Computed values

Task: estimate the r²SCAN result for the (1 0 0) face of AgAsO$_3$ (P$\bar{1}$).
Answer: E$_{surf}$ 0.38 J/m2

Q: What does optB86b-vdW give for As$_3$GeSi$_2$ (C2/m)?
A: The formation enthalpy is -0.05 eV atom⁻¹.

Task: estimate the r²SCAN result for Cu$_3$LaNi$_2$ (P6/mmm).
Answer: formation enthalpy -0.20 eV atom⁻¹
In experiments on it, the formation enthalpy is -107.5 kJ/mol, or -0.1857 eV/atom (298 K).

Q: What does r2SCAN+U give for a neutral Cr vacancy in Ho3CrO6 (R-3) (Cr-rich)?
A: The formation energy E$_f$ is 8.44 eV.

Task: estimate the r²SCAN result for Ag$_3$PTe$_4$ (Pmn2$_1$).
Answer: K$_0$ 41 GPa

Task: estimate the HSE result for ErKTe$_2$ (R$\bar{3}$m) (remark: 4f levels left out).
Answer: theoretical lowest direct bandgap 3.08 eV and theoretical E$_g$ (with SOC) 1.64 eV

Q: What does r²SCAN give for the (0001) face of C$_4$O$_3$Zr$_8$ (R$\bar{3}$m)?
A: The E$_{surf}$ is 1.58 J/m2.

Q: What does r²SCAN give for the (001) surface of Zr3GeSi (Cmmm) (remark: on the Zr side of (001), with the saddle 0.94 eV below the gas)?
A: The dissociative adsorption barrier of gas-phase H$_2$O (r2SCAN) is 0.00 eV.

Q: What does r²SCAN give for CaCoN (P4$_2$/mmc)?
A: The max. atomic moment is 1.40 Bohr magnetons, the μ$_{0M}$ is 0.00 T and the energy by which FM order is favored over the best competing order is -241 meV per magnetic atom.

Q: What does r²SCAN give for Hf$_3$N$_4$Zr (Cmmm)?
A: The formation enthalpy is -1.90 eV atom⁻¹.

Q: What does r²SCAN give for the (1 0 1) face of Ag$_7$MgZn$_4$ (P$\bar{1}$)?
A: The E$_{surf}$ is 0.92 J/m2.

Q: What does r²SCAN give for the (110) surface of NaIn (Fd-3m)?
A: The E$_{surf}$ is 0.45 J/m2.

Q: What does r²SCAN give for CaCoO$_2$ (Cmcm)?
A: The crystallographic density D$_x$ is 4.42 g/cm3, the decomposition energy ΔE$_d$ (compound minus competing phases) is 166 meV/atom and the cohesive energy E$_c$ is 5.16 eV atom⁻¹.

Q: What does HSE give for Al$_{31}$As$_{24}$MoSb$_8$ (Cm)?
A: The theoretical E$_{gap}$ is 0.72 eV.

Q: What does GGA-PBEsol give for kotulskite (PdTe) (P63/mmc)?
A: The volume is 21.0 A^3/atom.
Measurements on it find a volume of 21.17 Å³/atom (diffraction).

Q: What does r²SCAN give for Ca$_3$In$_2$O$_6$ (Pmc2$_1$)?
A: The crystallographic density D$_x$ is 5.08 g/cm3, the decomposition energy ΔE$_d$ (compound minus competing phases) is 30 meV/atom and the cohesive energy E$_c$ is 5.14 eV atom⁻¹.

Task: estimate the r2SCAN+rVV10 result for Pb27Sn8ReTe36 (Amm2).
Answer: crystallographic density D$_x$ 7.81 g/cm3, decomposition energy ΔE$_d$ (compound minus competing phases) 58 meV/atom, cohesive energy E$_c$ 3.29 eV atom⁻¹ and DOS(E$_F$) 0.07 per eV per atom

Q: What does the study of doping limits (r2SCAN+rVV10, against HSE06's band edges) give for CaGeSr (Pnma)?
A: The n-type doping limit below the CBM is -0.66 eV and the p-type doping limit relative to the valence band maximum is -0.56 eV.

Task: estimate the HSE result for Sr3Cu2Sc2O5S2 (I4/mmm).
Answer: magnetic moment 0.00 μB/atom

Q: What does r2SCANh give for Mg$_{16}$NO$_{48}$Sn$_{15}$ (R3) (remark: the magnetic order is undecided)?
A: The magnetic moment is 0.01 μB/atom.

Q: What does r2SCAN+rVV10 give for MoO$_6$Rh$_2$ (P4$_2$/mnm)?
A: The formation enthalpy is -1.47 eV atom⁻¹.

Task: estimate the r²SCAN result for the (2 1 1) face of Ni$_2$Sn$_2$Th (P4/nmm) (spin polarization neglected).
Answer: E$_{vac}$ − E$_F$ 3.99 eV

Q: What does r²SCAN give for HfO$_5$Te (Cc)?
A: The interband spacing to the next-higher band at the electron band edge is 3.36 eV, the minimum splitting between the top two valence bands near the VBM is 0.13 eV, the hole effective mass in the lightest direction is 1.78 m_e, the splitting between the spin-up and spin-down valence band maxima is 0.00 eV and the vertical energy spacing from the valence band edge to the next band below is 0.26 eV.

Q: What does the study of adsorption in HSE06 (starting from r2SCAN's structures) give for the (1 1 0) face of OZr$_2$ (Pbcn)?
A: The hybrid-DFT (HSE06) adsorption energy for *H is -0.86 eV.